First-principles data

Sc<sub>3</sub>CNCl<sub>2</sub> [No. 160]
functional: r²SCAN+rVV10
volume: 15.9 Å³/atom

Nb<sub>4</sub>Ga<sub>2</sub>Li<sub>3</sub>O<sub>8</sub> [No. 164]
functional: r2SCAN
volume: 10.8 Å³/atom

Mg<sub>3</sub>Ag<sub>2</sub>Li<sub>3</sub>Na<sub>4</sub>Te<sub>8</sub> [No. 1]
functional: r2SCAN
volume: 27.9 Å³/atom

GaSr<sub>3</sub>NaSbAsTe<sub>2</sub> [No. 14]
functional: r²SCAN+rVV10
volume: 31.7 Å³/atom

AlMn<sub>2</sub>CuO<sub>6</sub> [No. 1]
functional: r²SCAN+U
volume: 9.6 Å³/atom

SrTl<sub>2</sub>Te<sub>2</sub> [No. 129]
functional: optB86b-vdW
volume: 35.1 Å³/atom

W<sub>3</sub>Hf<sub>3</sub>N [No. 227]
functional: r2SCAN
volume: 16.6 Å³/atom

zinc metasilicate [No. 127]
functional: r²SCAN+rVV10
volume: 13.8 Å³/atom
observed: ZnSiO3 (C2/c): volume 11.05 Å³/atom (diffraction)